Computed values

We ran PBE on ZrZnP in P6̄2m, hexagonal (-1.2% uniaxial deformation along [0001]) and found that its mean transverse strain is 0.433 %. We ran MACE-MPA-0 (machine-learned potential) on CuZnO₂ in P3m1, trigonal (remark: without LO-TO splitting) and found that its top optical phonon is 476 cm-1. We ran PBE on LiPSe₂ in Cc, monoclinic and found that its bulk modulus is 19 GPa. We ran LDA on PbSiGe₂ in Pmm2, orthorhombic and found that its lowest optical phonon at the zone centre (negative if imaginary) is 58.85 cm⁻¹. We ran PET-OMat-S (machine-learned potential) on ZnO in F4̄3m, cubic ((111)-plane biaxial strain: -0.5%) and found that its energy relative to the unstrained cell is 0.421 meV/atom and its mean in-plane stress, positive in tension is -1.122 GPa. Measurements on unstrained TlCl (Pm-3m) find a band gap of 3.2 eV (single crystal, luminescence excitation spectra). When TlCl in Cmcm, orthorhombic ((100)-plane biaxial strain: -0.5%) is calculated with PBEsol, the calculated band gap is 2.1 eV. Measurements on ZnS (phase not stated) find a hole mass of 0.57 m_e (average weighted mass). When 8H-ZnS in P63mc is calculated with PBE, the hole mass (harmonic mean over directions) is 0.401 m_e. We ran PBE on NaBr₂F in P4/mmm, tetragonal (at 1 GPa) and found that its volume is 24 Å³/atom.